DFT results

- Mg2Cr2Ta2O9 (C2/c): r²SCAN largest spin moment on one atom 3.700 μB
- La5Ni6Al9 (R-3m): GGA-PBE largest spin moment on one atom 0.000 μB
- chromium manganese aluminum oxide Cr2MnAl3O9 (No. 4): r²SCAN largest spin moment on one atom 3.660 μB
- B6Ba2NiO12 (No. 148): rev-vdW-DF2 largest spin moment on one atom 1.618 μB
- lithium cobalt fluoride LiCoF4 (No. 14), ferromagnetic order: GGA-PBEsol largest spin moment on one atom 3.102 μB [experiment: LiCoF4 (P21/c): ordered moment = 3.62 μB (for Co, at 2 K, by neutron diffraction, on a powder)]
- lanthanum vanadium carbide La6V23C (No. 225): GGA-PBE largest spin moment on one atom 0.000 μB
- Gd3InC (Pm-3m): GGA-PBE largest spin moment on one atom 6.816 μB
- RhCoPt2 intermetallic (No. 123): GGA-PBE largest spin moment on one atom 1.940 μB
- chromium vanadium oxide CrVO3 (No. 155): PBE+U (remark: doubtful: the run may have ended in a false, metastable or unconverged electronic or spin state) largest spin moment on one atom 2.791 μB
- rhodochrosite (MnCO3) (R-3c), +1% uniaxial strain along [11-20], other dimensions held: GGA-PBEsol largest spin moment on one atom 4.131 μB, energy relative to the unstrained cell 0.523 meV/atom, uniaxial stress, positive in tension 1.990 GPa [experiment: unstrained MnCO3 (calcite, R-3c): ordered moment = 5 μB (for Mn)]
- tantalum vanadium rhodium boride Ta3V2Rh5B5 (No. 59): GGA-PBE largest spin moment on one atom 0.000 μB
- Co2SnPO7 (Cm): PBE+U largest spin moment on one atom 2.940 μB
- zinc nickel oxide ZnNiO2 (No. 166), lattice fixed to that of CdNiO2: GGA-PBEsol largest spin moment on one atom 1.531 μB
- copper manganese vanadium fluoride CuMnVF6 (No. 102): HSE largest spin moment on one atom 4.638 μB
- ZnMnF5 (C2/c): PBE+U largest spin moment on one atom 3.830 μB
- ReS2Se2V (No. 187): r²SCAN largest spin moment on one atom 0.972 μB
- vanadium tin oxide VSnO4 (No. 65), sheared by +3.6% between the [100] and [001] axes: PBE+U largest spin moment on one atom 1.032 μB
- calcium nickel carbide Ca3Ni7C2 (No. 194): GGA-PBE largest spin moment on one atom 0.000 μB
- barium iron lead oxide BaFe2PbO6 (No. 123), (001)-plane biaxial strain: -0.8%: RPBE largest spin moment on one atom 2.925 μB
- barium manganese molybdenum oxide Ba2MnMoO6 (No. 139): GGA-PBE (remark: not the ground state) largest spin moment on one atom 4.216 μB [experiment: Ba2MnMoO6 (Fm-3m): ordered moment = 3.87 μB (for Mn, 1.5 K, neutron powder diffraction)]
- Li6CoB4O10 (P-1): r²SCAN largest spin moment on one atom 2.700 μB
- Br2CuFV (No. 10): rSCAN largest spin moment on one atom 2.563 μB
- iron gallium telluride FeGa2Te4 (No. 111): HSEsol (remark: not the ground state) largest spin moment on one atom 3.409 μB
- gadolinium gold zinc silicide Gd5Au9Zn3Si4 (No. 174): PBE+U largest spin moment on one atom 6.920 μB
- rubidium chromium tantalum oxide RbCrTa2O7 (No. 26): PBE+U largest spin moment on one atom 3.010 μB
- lithium magnesium manganese oxide Li2MgMn3O8 (No. 166): GGA-PBE largest spin moment on one atom 2.466 μB [experiment: Li2MgMn3O8 (cation-ordered cubic spinel, P4332): ordered moment = 3 μB (powder, for Mn, 1.8 K, SQUID magnetisation isotherm up to 7 T)]
- α-FeO4S, [100] axis strained uniaxially by -2.4%: LDA+U largest spin moment on one atom 3.800 μB [experiment: unstrained FeO4S (CrVO4 type, Cmcm): ordered moment = 4.1 μB (for Fe)]
- niobium titanium oxide NbTi3O8 (No. 21): GGA-PBEsol largest spin moment on one atom 0.001 μB
- LiMnF3 (Pccn): PBE+U largest spin moment on one atom 4.583 μB
- perovskite GdO3Sc: GGA-PBE largest spin moment on one atom 6.776 μB
- YMnFe2Al9 (C2/m): GGA-PBE largest spin moment on one atom 1.420 μB
- lead titanium manganese oxide Pb2TiMnO6 (No. 225): GGA-PBEsol (remark: not the ground state) largest spin moment on one atom 2.307 μB